{"compound": "Mg4SiGe", "space_group": "P4/mmm", "method": "HSE", "volume [Å³/atom]": 21.3}
{"compound": "Fr2GeP2", "space_group": "Ibam", "system": "neutral P monovacancy, 30-atom cell", "method": "GAM", "remark": "doubtful", "calculated widest gap near the Fermi level [eV]": 0.321}
{"compound": "AgF6K", "space_group": "R-3m", "system": "substitutional Hg on the Ag site, 1 in 4", "method": "GGA-PBEsol", "net spin moment of the cell [μB]": 1, "largest spin moment on one atom [μB]": 0.261}
{"compound": "Te6Zr5", "space_group": "P-3m1", "system": "substitutional La on the Zr site (site 1 of 4), 1 in 15", "method": "LDA", "remark": "doubtful: it includes the strain energy of another functional's geometry", "substitution energy [eV]": -0.36}
{"compound": "ZrSnSe4", "space_group": "Cmc21", "system": "Br substituting for Se (site 4 of 4), 1 in 24", "method": "r2SCAN+D3(BJ)", "calculated widest gap near the Fermi level [eV]": 0.612, "calculated gap between filled and empty levels [eV]": 0.000}
{"compound": "TaWS2Se2", "space_group": "Cm", "method": "r2SCAN+D3(BJ)", "mean spacing of the layers [Å]": 6.245}
{"compound": "BiLuO6Sr2", "space_group": "R-3", "system": "substitutional W on the Bi site, 1 in 4", "method": "HSE", "remark": "doubtful: it includes the strain energy of another functional's geometry", "substitution energy [eV]": -4.45}
{"compound": "Co3Ga2Ge", "space_group": "Cmmm", "system": "Si substituting for Ge, 1 in 4", "method": "optPBE-vdW", "density of states within about 0.4 eV of the Fermi level [states/eV per atom]": 0.564, "spin polarisation near the Fermi level [%]": 15.95, "net spin moment of the cell [μB]": 5.785, "largest spin moment on one atom [μB]": 0.549}
{"compound": "GeHfO8Sn2", "space_group": "Cmmm", "system": "neutral Hf-on-Sn antisite, 24-atom cell", "method": "HSE", "calculated widest gap near the Fermi level [eV]": 4.005, "calculated gap between filled and empty levels [eV]": 4.005}
{"compound": "ordered Mg0.2Zn0.8O (010) surface", "space_group": "Immm", "system": "8.5 Å film", "method": "HSE", "calculated band gap [eV]": 2.84, "measured": "Mg0.2Zn0.8O (wurtzite, P63mc): band gap = 3.58 eV (film, 300 K, UV-Vis transmittance and reflectance)"}
{"compound": "zirconium diselenide", "space_group": "P63/mmc", "method": "GW (G0W0@r2SCAN)", "calculated widest gap near the Fermi level [eV]": 0.451, "calculated gap between filled and empty levels [eV]": 0.451, "measured": "ZrSe2 (P-3m1): band gap = 1.18 eV"}
{"compound": "ordered LaAs0.2P0.6Sb0.2", "space_group": "Cm", "method": "GGA-PBEsol", "energy of formation [eV/atom]": -1.47}
{"compound": "LiNaSe2Zn (010) surface", "space_group": "C2/m", "system": "8.1 Å film", "method": "HSE", "mean distance to the nearest neighbour [Å]": 2.489, "distance between the film's outermost nuclei [Å]": 6.676, "shortest distance between two atoms [Å]": 2.347}
{"compound": "potassium lanthanum sulfide", "space_group": "R-3m", "method": "HISS+SOC", "calculated band gap [eV]": 3.85, "measured": "KLaS2 (R-3m): band gap = 3.82 eV (doped, band edge in photoluminescence excitation)"}
{"compound": "Sc3Ga4Ge2", "space_group": "P-62m", "system": "(10-10) surface, 11.9 Å film", "method": "HSE12", "work function [eV]": 3.49}
{"compound": "ordered GeTe0.25Se0.75", "space_group": "R-3m", "method": "rVV10", "density [g/cm³]": 5.108, "mean distance to the nearest neighbour [Å]": 2.636, "lattice constant a [Å]": 7.845, "lattice constant c [Å]": 23.97, "mean distance from Te to its 3 nearest neighbours [Å]": 2.785, "mean distance from Se to its 3 nearest neighbours [Å]": 2.619}